DFT results

Q: What does MACE-MPA-0 (machine-learned potential) give for Ba3Ru2O7 [I4/mmm] (under uniaxial strain of +2% in the [001] direction)?
A: The atomic volume is 15.0 Å^3/atom.

Task: estimate the PBEsol result for In2GaAlSb4 [P3m1] ((0001) biaxial strain, ε = +2.4%).
Answer: atomic volume 32.8 Å^3/atom

Q: What does PBE+U give for CuNi2P2O8 [P21/c]?
A: The atomic volume is 11.3 Å^3/atom.

Task: estimate the LDA result for ordered inverse spinel magnesium orthotitanate ((001) biaxial strain, ε = -3%).
Answer: atomic volume 10.1 Å^3/atom

Q: What does EAM (force field) give for TaMoCo3Ni3 [Pm] ((001) biaxial strain, ε = -0.75%)?
A: The atomic volume is 12.1 Å^3/atom.

Task: estimate the PBE result for cesium hexachlorogermanate [Fm-3m] ((001) biaxial strain, ε = -0.75%).
Answer: atomic volume 31.8 Å^3/atom
In the lab, unstrained Cs2GeCl6 (Fm-3m) shows a volume of 29.56 Å³/atom (diffraction).

Q: What does WC give for TaSiCSn [P3m1] (pressure: 20 GPa)?
A: The atomic volume is 14.8 Å^3/atom.

Q: What does PBE give for Mn3CoGe4 [R3] (pressure: 4 GPa)?
A: The atomic volume is 12.9 Å^3/atom.